DFT results

With DFT-r2SCAN, we obtain for NiPS (No. 14) an atomic volume of 14.5 Å3/atom. When NiPS (P213) is measured, the volume is 14.16 Å³/atom (diffraction).

With DFT-HSE06, we obtain for a (11-20)-oriented film of PdCo2La6 (~14 Å thick ({10-10} of the parent hexagonal lattice), outermost La replaced by Y) a calculated band gap of 0.00 eV.

Calculations on a (11-20) slab of Al3Ag4 (No. 160) (film thickness 4.4 Å) with DFT-PBEsol yield a surface energy σ of 1.17 J m-2.

With DFT-HSE06, we obtain for a (0001) slab of Ni2IrSc4 (No. 166) (film thickness 21.5 Å) a DOS near E_F (about ±0.2 eV) of 0.372 states/eV per atom.